Calculated properties

PET-OMAD-S (machine-learned potential) predicts that Al7InP4As2Sb2 (Cm) has a formation enthalpy of -0.34 eV per atom.
r2SCAN predicts that Ga5PAs4 (R3m) (remark: doubtful: it includes the strain energy of another functional's geometry) has a formation enthalpy of -0.46 eV per atom.
PBEsol gives ZrFe6Si3Ge3 (P3m1) (remark: not the ground state) a formation enthalpy of -0.46 eV per atom.
LDA gives orthorhombic NiPtGe<sub>2</sub> (Pmc2<sub>1</sub>, orthorhombic) a formation enthalpy of -0.45 eV per atom.
PBE predicts that orthorhombic W<sub>2</sub>SeTe<sub>3</sub> (Pmm2, orthorhombic) (remark: doubtful: it includes the strain energy of another functional's geometry) has a formation enthalpy of -0.08 eV per atom.
PET-OMAD-S (machine-learned potential) gives a 2D sheet of monoclinic Sb<sub>4</sub>Se<sub>3</sub>Te<sub>3</sub> (Cm, monoclinic) (1L nanosheet) (remark: doubtful: it includes the strain energy of another functional's geometry) a formation enthalpy of -0.14 eV per atom.
PBE predicts that monoclinic Si<sub>4</sub>SSe<sub>7</sub> (C2, monoclinic) has a formation enthalpy of -0.45 eV per atom.
SevenNet-l3i5 (machine-learned potential) gives L11 CuNi a formation enthalpy of 0.01 eV per atom.
r2SCAN+rVV10 gives monoclinic MoCrW<sub>2</sub>O<sub>12</sub> (Cm, monoclinic) a formation enthalpy of -2.03 eV per atom.
MACE-MPA-0+D3(BJ) (machine-learned potential) gives monoclinic GaP<sub>3</sub>O<sub>9</sub> (gallium metaphosphate) (Cc, monoclinic) a formation enthalpy of -2.30 eV per atom.
PET-OMat-S (machine-learned potential) predicts that a sheet of hexagonal GaTe (P63/mmc) (1 layer) (remark: doubtful: it includes the strain energy of another functional's geometry) has a formation enthalpy of -0.36 eV per atom.
r2SCAN gives triclinic NbTaSc<sub>2</sub>O<sub>8</sub> (P1, triclinic) (remark: doubtful: it includes the strain energy of another functional's geometry) a formation enthalpy of -3.37 eV per atom.
optB88-vdW gives GaAl3As4 (Amm2) (remark: doubtful: it includes the strain energy of another functional's geometry) a formation enthalpy of -0.53 eV per atom.
SevenNet-0 (machine-learned potential) predicts that orthorhombic ZrHfS<sub>3</sub>O (Amm2, orthorhombic) has a formation enthalpy of -1.90 eV per atom.
vdW-DF-cx gives HfO2 (P42/nmc) a formation enthalpy of -3.74 eV per atom. As measured, HfO2 (hafnia) has a formation enthalpy of -1113 kJ/mol (298.15 K).
PBE gives monoclinic Pt<sub>4</sub>GeSi<sub>3</sub> (Pm, monoclinic) a formation enthalpy of -0.61 eV per atom.
LAK gives orthorhombic AlTa<sub>3</sub>CN<sub>3</sub> (Pmm2, orthorhombic) (remark: doubtful: it includes the strain energy of another functional's geometry) a formation enthalpy of -0.79 eV per atom.
PBE predicts that hexagonal AlAu<sub>2</sub>Mg (P6<sub>3</sub>/mmc, hexagonal) has a formation enthalpy of -0.52 eV per atom.
PW91 gives hexagonal MoWN<sub>2</sub> (P6<sub>3</sub>/mmc, hexagonal) (remark: doubtful: it includes the strain energy of another functional's geometry) a formation enthalpy of -0.58 eV per atom.
PBE+D3 gives PbSb2O6-type calcium metaantimonate (P-31m, trigonal) a formation enthalpy of -1.78 eV per atom.
PBE gives trigonal MgBaLi<sub>2</sub>P<sub>2</sub>O<sub>8</sub> (P-3, trigonal) (remark: doubtful: it includes the strain energy of another functional's geometry) a formation enthalpy of -2.62 eV per atom.
PBE+D3 predicts that triclinic Zn<sub>4</sub>Cd<sub>8</sub>SeS<sub>7</sub>Te<sub>4</sub> (P1, triclinic) (remark: doubtful: it includes the strain energy of another functional's geometry) has a formation enthalpy of -0.62 eV per atom.
PET-MAD-S 1.6 (machine-learned potential) gives B2 RuTi a formation enthalpy of -0.85 eV per atom. In the lab, RuTi (Pm-3m) shows a formation enthalpy of -154 kJ/mol (by calorimetry).
PBEsol gives orthorhombic SnZnCu (Fmmm, orthorhombic) (remark: doubtful: it includes the strain energy of another functional's geometry) a formation enthalpy of 0.09 eV per atom.
LDA predicts that hexagonal Mg<sub>2</sub>TlCsCl<sub>6</sub> (P-6m2, hexagonal) (remark: doubtful: it includes the strain energy of another functional's geometry) has a formation enthalpy of -1.89 eV per atom.
PBE predicts that cubic CaTe<sub>2</sub> (Pa-3, cubic) (remark: doubtful: it includes the strain energy of another functional's geometry) has a formation enthalpy of -1.02 eV per atom.
r2SCAN gives Ba2PtH6 (Cmce) (remark: doubtful: it includes the strain energy of another functional's geometry) a formation enthalpy of -0.65 eV per atom.
PBE+D3(BJ) predicts that monoclinic SnHfS<sub>2</sub>Se<sub>2</sub> (Pm, monoclinic) has a formation enthalpy of -0.92 eV per atom.
PET-MAD-S 1.6 (machine-learned potential) predicts that trigonal Sn<sub>2</sub>Bi<sub>2</sub>AuPt<sub>3</sub> (P3m1, trigonal) has a formation enthalpy of -0.33 eV per atom.
PBEsol gives β-diniobium carbide a formation enthalpy of -0.57 eV per atom. In experiments on Nb2C (Mo2C type, hexagonal, P63/mmc), the formation enthalpy is -190 kJ/mol (298 K).
PBEsol gives orthorhombic Pd<sub>2</sub>GeSi (Pmn2<sub>1</sub>, orthorhombic) a formation enthalpy of -0.57 eV per atom.
PBEsol gives monoclinic Sn<sub>4</sub>Rb<sub>2</sub>Cl<sub>5</sub>Br<sub>5</sub> (Cm, monoclinic) a formation enthalpy of -1.41 eV per atom.